When HfPdSi (space group Pnma) is calculated with PET-MAD-S 1.6+D3(BJ) (machine-learned potential) (remark: without LO-TO splitting), the highest zone-center phonon is 371 cm⁻¹.

When Pb2SSe (space group Pmm2) is calculated with HSE06@PBE, the calculated smallest direct gap is 0.869 eV. Measurements on PbS0.5Se0.5 (alloy, Fm-3m) find a band gap of 0.33 eV (300 K).

We ran DFT-PBEsol on CdMnSSe (space group Cm) (-1.5% biaxial strain in the (001) plane) and found that its calculated band gap is 0.19 eV.

When Hg2Cd2O3S (space group P4/mmm) is calculated with MACE-MPA-0 (machine-learned potential) (remark: without LO-TO splitting), the highest zone-center phonon is 461 cm⁻¹.

When cementite-type trinickel carbide (+3.6% uniaxial deformation along [001]) is calculated with DFT-r2SCAN, the longest distance from Ni to its first shell of neighbours is 1.991 Å and the mean transverse strain is -1.187 %.

We ran DFT-PBE on Au12NiLu (space group Fm-3c) and found that its lattice constant a is 12.96 Å.

When Ge3C (space group P-3m1) is calculated with r2SCAN+rVV10 (remark: doubtful: it includes the strain energy of another functional's geometry), the formation energy is 1.04 eV per atom.

We ran GLLB-SC on Sn2Ge2SeTe3 (space group Cm) (+1.5% [001] uniaxial strain, lateral dimensions fixed) and found that its calculated band gap is 0.45 eV.

We ran HSE06@PBE on LaLuAl2O6 (space group R32) (+2% uniaxial strain along [0001], other dimensions held) and found that its calculated smallest direct gap is 7.248 eV.

When L21 Co2MnSb is calculated with PET-OMat-S (machine-learned potential), the shear modulus (Hill average) is 68.25 GPa, the Young's modulus (Hill average) is 178.0 GPa, the elastic constant C11 is 202.6 GPa, the elastic constant C12 is 125.6 GPa, the elastic constant C44 is 100.1 GPa and the Poisson's ratio (Hill average) is 0.304.

When PbSiGe2 (space group P3m1) (-1.5% uniaxial deformation along [0001]) is calculated with DFT-r2SCAN, the density of states within about 0.2 eV of the Fermi level is 0.090 states/eV per atom, the energy relative to the unstrained cell is 2.164 meV/atom and the uniaxial stress, positive in tension is -1.776 GPa.

We ran DFT-PBE on GaInS3 (space group C2/m) and found that its electron effective mass is 0.12 electron masses.

We ran DFT-PBEsol on Pt3Ge (space group C2/m) and found that its lattice constant a is 7.817 Å, its lattice constant b is 7.810 Å, its lattice constant c is 5.470 Å, its density is 18.19 g/cm³, its mean distance to the nearest neighbour is 2.492 Å and its β of the conventional cell is 134.0 °.

When Zr4WSi5 (space group R-3m) is calculated with r2SCAN+SOC (remark: doubtful), the density of states within about 0.2 eV of the Fermi level is 0.282 states/eV per atom.

When LaOH (space group Fddd) is calculated with MACE-MPA-0 (machine-learned potential), the bulk modulus is 81 GPa.

We ran PW91 on AlGa3N4 (space group Pm) (ordering with Pm symmetry, 42% of pairs unlike) (remark: doubtful: it includes the strain energy of another functional's geometry) and found that its energy relative to the Pm order with 38% unlike pairs is 0.020 meV/atom.